DFT results

Within r2SCAN, BaLaGeSn [#38] is found to have a volume of 33.0 Å³/atom.

An In atom occupying a Hf lattice site in Hf4Co7Ge6 [#229] (substitution level 1/8) was studied in HSE06, where its substitution energy equals 2.37 eV.

Within HISS, a free-standing 2D crystal of CrPO5 [#85] (2-layer-thick film) is found to have a net moment of 0.14 μB/atom.

Within rev-vdW-DF2, a free-standing 2D crystal of HfSeH2 [#166] (1 ML) is found to have a mean electron mass of 0.92 m_e.

Mg2AuSn [P4/mmm] was studied in PBEsol, where its lowest optical phonon at the zone centre (negative if imaginary) equals 48.10 cm⁻¹.

A neutral F vacancy defect (site 3 of 3) in MgMoF5 [#15] (28 atoms/cell) was studied in PBEsol (remark: not the ground state), where its net spin moment of the cell equals 13 μB and its largest spin moment on one atom equals 2.198 μB.

Within PBEsol, La3Pd2CuIn3 [#189] is found to have an energy of formation of -0.69 eV/atom.

Within RS-DDH, a neutral Cs vacancy defect in Cs2LiTlCl6 [#225] (30 atoms/cell) is found to have a theoretical widest gap near the Fermi level of 3.493 eV, a theoretical gap between filled and empty levels of 0.000 eV and a largest spin moment on one atom of 0.088 μB.

Within DD-r2SCANH, Ge substituting for S (site 2 of 3) in Ag3PS4 [Pmn21] (1 in 16) is found to have a theoretical widest gap near the Fermi level of 1.784 eV and a theoretical gap between filled and empty levels of 1.784 eV. Measurements on undoped Ag3PS4 (Pmn21) find a band gap of 2.43 eV (powder, diffuse reflectance).

Hf9TiN4 [#1] (large pair separation) was studied in r2SCAN-L, where its density of states within about 0.4 eV of the Fermi level equals 0.566 states/eV per atom.

An Al atom occupying a Pb lattice site (next to 5 S and 1 Se) in Pb3S2Se [#123] (substitution level 1/12) was studied in LDA (remark: doubtful: it includes the strain energy of another functional's geometry), where its substitution energy equals -0.28 eV.

Within PBEsol, Nb3S [#223] is found to have an energy of formation of -0.29 eV/atom.

A Pt atom occupying a Pb lattice site in β-plumbic oxide (substitution level 1/8) was studied in r2SCAN, where its substitution energy equals 1.25 eV.

Within PBEsol, a neutral Zr vacancy defect (site 3 of 4) in Zr7CN6 [#12] (42 atoms per supercell, pure elements as reference) is found to have a defect formation energy of 3.60 eV.

NaHgF3 [#161] was studied in PET-MAD-S 1.6 (machine-learned potential), where its elastic constant C44 equals 15.01 GPa, its Poisson's ratio (Hill average) equals 0.357, its longitudinal speed of sound in a polycrystal equals 3.051 km/s, its transverse speed of sound in a polycrystal equals 1.440 km/s and its elastic Debye temperature equals 197.3 K.

Within HSE06, the (110) surface plane of V3CoNi2 [#123] (7.1 Å thick film) is found to have a work function of 4.33 eV.

The (100) surface plane of TaGa2Al [#139] (15.2 Å thick film) was studied in LDA, where its density of states within about 0.2 eV of the Fermi level equals 0.355 states/eV per atom.

Within r2SCAN, K2PbMoWO8 [#160] is found to have a hole mass (harmonic mean over directions) of 1.076 m_e and an energy of mixing from K2PbMo2O8 and K2PbW2O8 in the R-3m structure of 0.135 meV/atom.

Within HISS, RuCoCuAl [F-43m] is found to have a theoretical band gap of 0.00 eV.

A neutral Te vacancy defect (site 5 of 6) in a sheet of Bi5SbSe3Te6 (30 atoms/cell) was studied in HISS+SOC (remark: doubtful), where its electron affinity equals 5.06 eV.

The (10-10) surface plane of Pb4S2SeTe [#166] (5.0 Å thick film) was studied in HSE12, where its theoretical band gap equals 1.64 eV.

Within HSE06, the (110) surface plane of Nb3W4Mo [#99] (6.7 Å thick film) is found to have a theoretical band gap of 0.00 eV.

Within revPBE0, a neutral Ta vacancy defect in trilithium tantalate [#12] (48 atoms/cell) (remark: doubtful) is found to have a theoretical widest gap near the Fermi level of 1.909 eV. In experiments on undoped Li3TaO4 (alloy, Fm-3m), the band gap is 4.65 eV.

Within HSE06, a neutral C vacancy defect (next to 6 V) in Ta3V2C5 [#166] (40 atoms/cell) is found to have a density of states within about 0.4 eV of the Fermi level of 0.336 states/eV per atom.